When the Zn_In defect in orthorhombic InGa2AlP4 (Pmm2, #25) (1 in 4) is calculated with r²SCAN, the lattice parameter a is 3.917 Å, the lattice constant b is 3.885 Å, the unit-cell edge length c is 11.17 Å, the average bond length at the dopant site (4 nearest neighbors) is 2.375 Å and the volume change per atom is -1.696 %.
When the Co_Ni defect (next to 3 Ga, 1 La, 3 Ni and 3 Y) in hexagonal LaYNi4Ga2 (P-6m2, #187) (1 in 16) is calculated with GGA-PBEsol, the energy of substitution is 0.52 eV.
We ran WC on Sn substituting for Pd in Pd3Te8 (R-3) (1 in 9) (remark: doubtful: it includes the strain energy of another functional's geometry) and found that its energy of substitution is 1.02 eV.
When TaCo2Al (Fm-3m) is calculated with OFR2, the density of electronic states g(E) within roughly 0.2 eV on either side of the Fermi level is 0.233 states/eV per atom, the mean magnitude of the group velocity on the Fermi surface is 4.431 10⁵ m/s, the spin polarization near EF is 99.97 % and the largest on-site spin moment is 1.054 Bohr magnetons. As measured, it has an ordered moment of 0.75 μB (for Co).
We ran LDA on the V_Sb^× defect in tetragonal Ti5Ge2Sb (I4/mcm, #140) (32-atom cell) and found that its density of electronic states g(E) within roughly 0.4 eV on either side of the Fermi level is 1.183 states/eV per atom.
We ran SOGGA on the V_Rh^× defect (5-fold site) in tetragonal SrRh2Sn2 (P4/nmm, #129) (30-atom cell) and found that its density of electronic states g(E) within roughly 0.4 eV on either side of the Fermi level is 0.580 states/eV per atom.
When the Rh_Co defect in rhombohedral CoCuF6 (R-3, #148) (1 in 4) is calculated with r²SCAN+rVV10 (remark: doubtful: it includes the strain energy of another functional's geometry), the energy of substitution is 0.97 eV.
When the (11-20) surface of La2PAs (R-3m) (8.5 Å film) is calculated with HSEsol (remark: doubtful: this k-mesh is coarse for a metal), the E_vac − E_VBM is 3.75 eV.
We ran r²SCAN+SOC on the (10-10) hexagonal Mn2Ge surface (P63/mmc, #194) (3.6 Å film) and found that its magnetic moment is 2.47 μ_B/atom.
When a neutral In-on-Al antisite (next to 6 In and 3 La) in LaInAl (P31m) (27-atom cell, from the pure elements) is calculated with GGA-PBEsol, the formation energy E_f is -0.01 eV.
We ran HSE on the (001) monoclinic NiV2S4 surface (C2/m, #12) (10.4 Å film) (remark: doubtful: it includes the strain energy of another functional's geometry) and found that its surface energy is 1.91 J m⁻².
We ran r²SCAN+SOC on the (100) orthorhombic Ti5Ge surface (Cmmm, #65) (3.9 Å film) and found that its density of electronic states g(E) within roughly 0.2 eV on either side of the Fermi level is 1.326 states/eV per atom.